Simulation summary

IrCu17P9 (I-4m2) | r2SCAN meta-GGA | E_form -0.13 eV per atom
(111) Cu2P surface (Fm-3m) | r2SCAN meta-GGA | surface formation energy 0.79 J/m2
Sc2TeI4 (C2/m) | r2SCAN+rVV10 | total magnetic moment per atom 0.00 μB per atom
ordered Mg0.25Zn0.75S (P-43m) | a hybrid's calculation of manganese's light (HSE06 ΔSCF on r2SCAN+U's structure, scaled to measurement) | emission energy E_em of Mn²⁺ 2.14 eV
Dy2Ni4H (Imm2) | r2SCAN meta-GGA | E_form -0.38 eV per atom
Co2VSn (Fm-3m) | r2SCAN meta-GGA | total magnetic moment per atom 0.75 μB per atom [lab value: saturation moment per atom 0.3 μB (L2_1)]
SrMn4S5 (R-3m) | r2SCAN+rVV10, without spin-orbit coupling, averaged at 300 K, over all directions | average hole effective mass 0.69 m₀
Zr4Ti2SnTcSe16 (C2/m) | HSE06 hybrid DFT | calculated band gap E_g 0.30 eV
HgIn31O48 (P-1) | HSE06 hybrid DFT | calculated band gap E_g 1.29 eV
CsNdNb2O7 (Pmc21) | DFT (PBEsol) | mass per unit volume 5.75 g/cc | energy above the lowest-energy combination of other phases 10 meV per atom
(11-22) Y5Ge3C surface (P63/mcm) | r2SCAN meta-GGA | surface formation energy 1.16 J/m2
alpha-Li2IrO3 | r2SCAN meta-GGA | calculated band gap E_g 0.47 eV [lab value: band gap 0.34 eV (optical conductivity onset)]
SnSbF5 (Cc) | r2SCAN meta-GGA | incompressibility 14 GPa
HgCd2Se3 (Cc) | HSE06 hybrid DFT | calculated band gap E_g 0.93 eV
Ag2CdGeSe4 (Pc) | r2SCAN+rVV10 | V/N 26.0 Å³/atom
RbAgCuVTe4 (Ama2) | r2SCAN meta-GGA | E_form -0.51 eV per atom